DFT results

According to LDA+U, Ni incorporated on the Al sublattice (Ni_Al) (site 1 of 3) in Al3B3P4As2 in Cm (substituted fraction x = 1/6) has a calculated gap between filled and empty levels of 0.000 eV.
According to r²SCAN, the (100) surface of Li2ZrO3 in Cmmm (10.5 Å film) has a surface energy of 1.08 J/m².
At the PBEsol level, SnGeSi2O8 in Pm shows a calculated widest gap near the Fermi level of 2.280 eV and a calculated gap between filled and empty levels of 2.280 eV.
At the r²SCAN level, a (100)-oriented film of NbRb2O3F (~10 Å thick, outermost Rb replaced by Na) shows an electron affinity of 3.63 eV.
At the BEEF-vdW level, a (11-20)-oriented film of Sn2CuAuPd (film thickness ~9 Å, plane indexed on the ordered lattice) shows a work function of 4.63 eV.
According to r2SCAN+D4, a LiO(11-20) slab in P-6m2 (d_slab = 6.2 Å) has a calculated smallest direct gap of 2.881 eV. In experiments on bulk LiO (P63/mmc), the optical gap is 3.0 eV (powder, 295 K, UV/Vis diffuse reflectance).
At the rMS-RPBEl level, SnTa in P213 shows a density of states within about 0.2 eV of the Fermi level of 0.367 states/eV per atom.
According to r2SCAN+rVV10, S incorporated on the N sublattice (S_N) (next to 2 C) in FeC6N6H8O2 in C2/m (substituted fraction x = 1/12) has a lattice constant a of 12.45 Å, a lattice constant b of 7.355 Å, a lattice constant c of 6.675 Å, a mean distance from the doped site to its 2 nearest neighbours of 1.785 Å and a change in volume per atom of 6.659 %.
According to r2SCAN+rVV10, Co incorporated on the Al sublattice (Co_Al) in chalcopyrite AlAgSe2 in I-42d (25% Co-doped) has a largest spin moment on one atom of 2.191 μB.
According to r²SCAN, MnYGe in P4/nmm has a calculated band gap of 0.00 eV.
At the r²SCAN level, Ti4CP2N in P-3m1 shows a density of states within about 0.2 eV of the Fermi level of 0.428 states/eV per atom.
According to r²SCAN, W4Mo4CoNi in P1 has a mean distance from Ni to its 14 nearest neighbours of 2.865 Å.
At the PBEsol level, a neutral Ge vacancy (site 3 of 5) in SiGe5N8 in Pm (28-atom cell) shows a net spin moment of the cell of 4 μB and a largest spin moment on one atom of 0.327 μB.
According to mBEEF, Pb substituting for Sn (next to 2 Si and 2 Sn) in Sn4Ge3Si5 in Pm (1 in 8) (remark: doubtful: it includes the strain energy of another functional's geometry) has a substitution energy of 0.49 eV.
At the PBEsol level, Co2Pt4Ni3 in C2/m shows a lowest optical phonon at the zone centre (negative if imaginary) of 65.40 cm⁻¹.
According to HSE06, Ga2CuAgSe4 in I-4 has an energy of formation of -0.60 eV per atom.
According to LAK, neutral antisite La on the Tl sublattice (La_Tl) (site 1 of 2) in Tl2YLaS4 in P2/m (32 atoms/cell) has a largest spin moment on one atom of 0.476 μB.
At the PBEsol level, a (001) film of CrIr2 (about 8 Å thick ({0001} on the underlying hexagonal axes)) shows a work function of 5.31 eV.
At the r²SCAN level, an AlCuGe(110) slab in F-43m (d_slab = 8.1 Å) shows a density of states within about 0.2 eV of the Fermi level of 0.253 states/eV per atom.
According to r²SCAN, Ni incorporated on the vanadium sublattice (Ni_V) in VInO4-V (substituted fraction x = 1/4) has a net spin moment of the cell of 1 μB and a largest spin moment on one atom of 0.339 μB.
According to PBEsol, a Pd2P(111) slab in Fm-3m (d_slab = 16.3 Å) has a work function of 4.41 eV.
At the SevenNet-0 (machine-learned potential) level, Pd3AuBi6Sb2 in R-3 shows a volume of 26.4 Å³ per atom.
At the r²SCAN level, LaYMg6 in P4/mmm shows a bulk modulus of 40 GPa.
According to PET-OMat-S (machine-learned potential), Rh3CoGa4 in P4/mmm has an energy of formation of -0.56 eV per atom.